Task: estimate the GGA-PBEsol result for diaboleite (H4Pb2CuO4Cl2) (+2% biaxial strain in (001), no Poisson relaxation).
Answer: highest spin magnetic moment among all atomic sites 0.606 μ_B, strain energy 3.156 meV per atom and half-trace of the in-plane stress tensor (compression negative) 2.029 GPa

As measured, unstrained RbNiCl3 (P63/mmc) has an ordered moment of 1.2 μB (for Ni, neutron diffraction).
Q: What does PBE+U give for hexagonal perovskite RbNiCl3 (+2% axial strain in the [0001] direction)?
A: The highest spin magnetic moment among all atomic sites is 1.689 μ_B.

Q: What does GGA-PBEsol give for EuSrAsI in R3m (+2.25% shear deformation between [1-100] and [0001])?
A: The highest spin magnetic moment among all atomic sites is 6.600 μ_B, the strain energy is 1.283 meV per atom and the shearing stress is 0.567 GPa.

Task: estimate the PBE+U result for RbMg3MnF9 in P-6c2.
Answer: highest spin magnetic moment among all atomic sites 4.690 μ_B

Q: What does r²SCAN give for TiCu3O4 in P2/m?
A: The highest spin magnetic moment among all atomic sites is 0.616 μ_B.

Q: What does GGA-PBE give for O3-type NaCrO2?
A: The highest spin magnetic moment among all atomic sites is 3.093 μ_B.

In experiments on CrN (NaCl type), the ordered moment is 2.4 μB (for Cr, low temperature, neutron diffraction).
Q: What does revPBE give for CrN in I4/mmm?
A: The highest spin magnetic moment among all atomic sites is 1.972 μ_B.

Q: What does r²SCAN give for La2NiVO6 in P2_1/c?
A: The highest spin magnetic moment among all atomic sites is 1.650 μ_B.